Simulation summary

We ran DFT-PBEsol on triclinic NiIrCu12 (space group P-1) and found that its volume is 11.5 Å³ per atom. When monoclinic Hf3Ti2TaN6 (space group C2/m) is calculated with DFT-r2SCAN, the volume is 10.8 Å³ per atom. We ran PET-OMat-S+D3(BJ) (machine-learned potential) on BiSbSeTe2 (space group R3m) and found that its volume is 30.9 Å³ per atom. When monoclinic TlCu3S2 (space group C2/m) is calculated with PET-MAD-S 1.6 (machine-learned potential), the volume is 18.0 Å³ per atom. When triclinic Sc5Ru (space group P-1) is calculated with PET-OMat-S (machine-learned potential), the volume is 22.1 Å³ per atom. When hexagonal Rb3OI (space group P63/mmc) is calculated with DFT-HSE06, the volume is 38.2 Å³ per atom. When LiGe2As3 (space group Imm2) is calculated with HISS+SOC, the volume is 22.5 Å³ per atom. We ran PET-MAD-S 1.6 (machine-learned potential) on tetragonal Ca3MgAg2 (space group P4/mmm) and found that its volume is 27.0 Å³ per atom. We ran DFT-PBEsol on orthorhombic Ta4VPd (space group Amm2) and found that its volume is 16.3 Å³ per atom. We ran EAM (force field) on tetragonal Ag7Cu3 (space group P4mm) and found that its volume is 15.8 Å³ per atom. When orthorhombic Al3PAs2 (space group Imm2) is calculated with DFT-PBEsol, the volume is 22.1 Å³ per atom. We ran r2SCAN+D3(BJ) on Sb2Se3 (space group P21/c) and found that its volume is 28.5 Å³ per atom. Measurements on Sb2Se3 (Pnma) find a volume of 27.09 Å³/atom (diffraction). We ran r2SCAN+rVV10 on rhombohedral Sc4Ir2Rh (space group R-3m) and found that its volume is 18.4 Å³ per atom. We ran DFT-PBEsol on hexagonal TiFeAs (space group P-62m) and found that its volume is 13.2 Å³ per atom. When monoclinic AgBi2Se3Cl (space group P21/m) is calculated with DFT-PBEsol, the volume is 24.8 Å³ per atom. As measured, it has a volume of 25.25 Å³/atom (diffraction). When hexagonal HfMn2O3 (space group P-62c) is calculated with DFT-HSE06, the volume is 11.7 Å³ per atom.